Simulation summary

Experiment gives C4H3N3 (Pc) a = 5.723, b = 3.696, c = 10.244 Å (158 K, on the paper's own axes). HSE06+D3 gives C4H3N3 (space group Pc) (+3% strain applied along the [001] axis) a lattice constant a of 5.611 Å, a lattice constant b of 3.787 Å, a lattice constant c of 10.45 Å, a density of 1.407 g/cm³, a mean distance to the nearest neighbour of 1.136 Å and a shortest distance from H to its first shell of neighbours of 1.024 Å. HISS predicts that Sr2AsBr (space group R-3m) has an elastic constant C13 of 16.85 GPa, an elastic constant C33 of 42.25 GPa, an elastic constant C44 of 16.35 GPa, a Poisson's ratio (Hill average) of 0.242, a longitudinal speed of sound in a polycrystal of 3.640 km/s and a transverse speed of sound in a polycrystal of 2.123 km/s. DFT-r2SCAN gives Zn6SSe2Te3 (space group Amm2) a volume of 25.0 Å³ per atom. PET-OMat-S+D3(BJ) (machine-learned potential) gives ordered GaTe0.5Se0.5 (space group P3m1) a formation energy of -0.41 eV per atom. DFT-r2SCAN predicts that LuCu2O4 (space group I41/a) (+1% uniaxial strain along [001]) has a volume of 10.6 Å³ per atom. DFT-PBEsol predicts that SnSiO3 (space group R3m) has a hole mass (harmonic mean over directions) of 0.381 m_e and a highest zone-centre vibration of the computed cell of 781.2 cm⁻¹. DFT (LDA) gives ZrTiCoIn (space group P4mm) a density of states within about 0.2 eV of the Fermi level of 0.949 states/eV per atom and a mean Fermi velocity of 2.456 10⁵ m/s. EV93 gives C26H10N4 (space group P-1) a computed smallest direct gap of 0.666 eV. PET-OMat-S (machine-learned potential) gives Nb3Pt3Ge2Si (space group P-62m) a lowest optical phonon at the zone centre (negative if imaginary) of 73.89 cm⁻¹. r2SCAN-L predicts that Mg2CuScS4 (space group Amm2) (remark: doubtful: it includes the strain energy of another functional's geometry) has an energy relative to the I-42m order of 53.92 meV/atom. GLLB-SC gives Ba2Cl3Br (space group P-3m1) a computed smallest direct gap of 7.313 eV. DFT-HSE06 predicts that Ba2SnO2S2 (space group P21/m) has an onset of strong absorption (10 per μm) of 4.397 eV, a reflectance at 589 nm of 13.21 %, a refractive index at 589 nm of 2.142, an extinction coefficient at 589 nm of 0.000, a refractive index at 193 nm of 2.624 and an extinction coefficient at 193 nm of 1.242. PET-MAD-S 1.6+D3(BJ) (machine-learned potential) gives Sr8SnPbO12 (space group R-3) (+1% strain applied along the [11-20] axis) a volume of 15.6 Å³ per atom. When C14H10 (P21) is measured, a = 8.474, b = 6.172, c = 9.48 Å (299 K, X-ray diffraction, on the paper's own axes). r2SCAN+D3(BJ) predicts that C14H10 (space group P21) (under an applied pressure of 1 GPa) (remark: doubtful: two programs disagree under rVV10) has a lattice constant c of 9.085 Å and a change in volume of -6.991 %. HSE06+D3 gives COSe (space group R3m) a computed smallest direct gap of 5.460 eV. DFT-r2SCAN predicts that RuMo3 (space group P21/m) has a density of states within about 0.2 eV of the Fermi level of 0.855 states/eV per atom.